formula	symmetry	experiment	theory	remark	highest-frequency Γ mode without LO–TO splitting [1/cm]
FeCs2O4	No. 62	-	r2SCAN+U	without LO-TO splitting	879
antifluorite PtK2Cl6	-	highest zone-centre phonon 346 cm⁻¹ (cubic, powder, Raman and INS)	r2SCAN+rVV10	has imaginary modes; without LO-TO splitting	353
BaYInO4	P21/c	-	r2SCAN meta-GGA	without LO-TO splitting	660
post-perovskite MgGeO3	Cmcm	MgGeO3 (R-3): highest zone-centre phonon 722 cm⁻¹ (powder, Raman and infrared spectroscopy)	r2SCAN meta-GGA	without LO-TO splitting	753
Y3Fe5O12	Ia-3d	highest zone-centre phonon 739 cm⁻¹ (single crystal, polarised Raman scattering)	r2SCAN+U	without LO-TO splitting	732
ordered CdTe0.8S0.2	No. 160	-	r2SCAN+rVV10	without LO-TO splitting	271
V2KSbO8	No. 62	-	r2SCAN meta-GGA	without LO-TO splitting	1052
In4AsP3	P-43m	-	r2SCAN+rVV10	without LO-TO splitting	320
FeBa2SbO6	No. 225	-	r2SCAN+U	without LO-TO splitting	707
CdZnSe2	Pnma	-	r2SCAN+rVV10	has imaginary modes; without LO-TO splitting	246
HfCl4	No. 13	-	r2SCAN+rVV10	without LO-TO splitting	391
Pu2CdMgO8	No. 65	-	r2SCAN meta-GGA	without LO-TO splitting	699
AgRhS2	R-3m	-	r2SCAN meta-GGA	without LO-TO splitting	399
delafossite CrAgO2	-	-	r2SCAN+U	without LO-TO splitting	640
RuAgF6	No. 163	-	r2SCAN meta-GGA	without LO-TO splitting	678
chalcopyrite ZnGeSb2	-	-	r2SCAN+rVV10	without LO-TO splitting	231
ordered Hg0.5Zn0.5S	No. 115	-	r2SCAN meta-GGA	without LO-TO splitting	301
CuY2Ge4O12	No. 2	-	r2SCAN meta-GGA	without LO-TO splitting	886
BaNb2V2O11	R-3m	-	r2SCAN meta-GGA	has imaginary modes; without LO-TO splitting	1021
Cs2PoBr6	Fm-3m	-	r2SCAN+rVV10	without LO-TO splitting	180
Cu2C3S3	No. 2	-	r2SCAN meta-GGA	without LO-TO splitting	1499
ullmannite-type IrSbS	-	-	r2SCAN meta-GGA	without LO-TO splitting	358
AgCsO	No. 139	-	r2SCAN+rVV10	without LO-TO splitting	504
BiCa2Ba2SbSe	No. 107	-	r2SCAN+rVV10	without LO-TO splitting	343
Ba2GeO4	No. 62	-	r2SCAN meta-GGA	without LO-TO splitting	722
Bi2Ba5OS	No. 123	-	r2SCAN+rVV10	has imaginary modes; without LO-TO splitting	256
Mn2Pd3O8	C2/m	-	r2SCAN+U	without LO-TO splitting	624
antiperovskite Mg3AsN	-	-	r2SCAN meta-GGA	has imaginary modes; without LO-TO splitting	560
ZnP3O9	No. 9	-	r2SCAN meta-GGA	without LO-TO splitting	1178
FeH2P2O7	No. 15	-	r2SCAN+U	without LO-TO splitting	2802
Tm2Ru2O7	Fd-3m	-	PBEsol+U	without LO-TO splitting	731
TiMo3N4	Pm-3m	-	r2SCAN meta-GGA	has imaginary modes; without LO-TO splitting	462